Simulation summary

[GLLB-SC] gamma-TeO2 (P212121, orthorhombic), +2.4% uniaxial strain parallel to [100]: calculated minimum direct energy gap = 5.026 eV [measured: unstrained TeO2 (alpha-TeO2 (paratellurite), P41212): smallest direct gap 3.79 eV (powder, diffuse reflectance spectroscopy)]
[DFT (PBEsol)] NiWO4 (P2/c, monoclinic), -1.2% uniaxial strain parallel to [001]: largest atomic spin magnetic moment = 1.506 Bohr magnetons, energy difference ΔE with respect to the unstrained lattice = 1.225 meV/atom, stress along the uniaxial loading direction (positive for tension) = -2.914 GPa [measured: NiWO4 (P2/c): ordered moment 2.25 μB (for Ni, by neutron diffraction, on a single crystal)]
[MACE-MPA-0 (machine-learned potential)] Ni (Fm-3m, cubic), (111)-plane biaxial strain: -0.75%: mean atomic volume = 10.8 Å³ per atom [measured: unstrained Ni (Fm-3m): volume 10.94 Å³/atom (293 K, diffraction)]
[PET-OMat-S (machine-learned potential)] In2Al2NAs3 (Pm, monoclinic): ΔHf = -0.29 eV atom⁻¹
[SevenNet-0 (machine-learned potential)] ScLu2AlO6 (R3, rhombohedral) (remark: without LO-TO splitting): highest phonon wavenumber at q = 0 (without LO–TO splitting) = 644 cm-1
[DFT (r2SCAN)] LaLuO3 (P-3m1, trigonal), at a pressure of 6 GPa: calculated energy gap = 3.74 eV [measured: LaLuO3 (Pnma): optical gap 5.6 eV (at an unstated temperature, on a single crystal)]
[GFN1-xTB (tight binding)] β-Si3N4, +1.6% uniaxial strain parallel to [0001]: calculated energy gap = 5.02 eV [measured: unstrained Si3N4 (γ, spinel, Fd-3m): band gap 5.05 eV (direct)]
[PET-OMAD-S (machine-learned potential)] YSc4N5 (R-3m, rhombohedral), (0001)-plane biaxial strain: -3%: energy difference ΔE with respect to the unstrained lattice = 31.75 meV/atom, mean in-plane stress (negative in compression) = -14.84 GPa
[DFT-LDA] Ag3Cu3In2 (Pmm2, orthorhombic): mean atomic volume = 15.2 Å³ per atom
[PBE+D3] B2 MgAg (Pm-3m, cubic): mean atomic volume = 18.7 Å³ per atom [measured: volume 18.16 Å³/atom (diffraction)]
[DFT (PBEsol)] Y2Sc5GaN8 (P4/mmm), +2% biaxial strain in the (001) plane, other dimensions held: mean nearest-neighbour distance = 2.214 Å, shortest Sc–neighbor distance in the first coordination shell = 2.186 Å, maximum distance from Sc to its first-shell neighbors = 2.342 Å
[DFT (PBEsol)] Ge9Si (R3m), -1% biaxial strain in the (0001) plane: energy difference ΔE with respect to the unstrained lattice = 2.650 meV/atom, mean in-plane stress (negative in compression) = -1.790 GPa